Calculations on Hf3ZrC [Pm-3m, cubic] with DFT-PBEsol yield a cell volume per atom of 18.5 Å³ per atom.
With r²SCAN0, we obtain for Mg3VO4 [P2/c, monoclinic] (biaxial ε_∥ = -1.2%, (100) plane) a calculated minimum direct energy gap of 4.908 eV and a largest local magnetic moment (spin contribution) of 2.613 μB.
With r²SCAN+SOC, we obtain for Ga2AlBSb4 [P3m1, trigonal] a cell volume per atom of 26.3 Å³ per atom.
With PET-OMAD-S (machine-learned potential), we obtain for tetragonal ZrH2 a cell volume per atom of 8.9 Å³ per atom. Experiment gives it a volume of 9.13 Å³/atom (diffraction).
With hybrid DFT (HSE06), we obtain for MgAs4 [P21/c] a highest Gamma-point phonon wavenumber of the calculated cell of 289.6 cm⁻¹.
Calculations on Hf3VN4 [P-6m2, hexagonal] with MACE-MPA-0 (machine-learned potential) yield an E_f of -1.55 eV per atom.
With PET-OMat-S (machine-learned potential), we obtain for Cd3Sc3Sb3SeS2 [Cm, monoclinic] an arithmetic mean of the Voigt and Reuss shear moduli of 5.65 GPa, a Young's modulus (Voigt–Reuss–Hill average) of 16.11 GPa, a polycrystalline Poisson's ratio ν (Hill average) of 0.426, a longitudinal sound speed in the polycrystalline material of 3.205 km/s, a shear sound speed (polycrystalline) of 1.147 km/s and a Debye temperature from elastic constants of 122.7 K.
With EAM (force field), we obtain for Ni9CuAg2 [C2/m, monoclinic] a cell volume per atom of 12.2 Å³ per atom.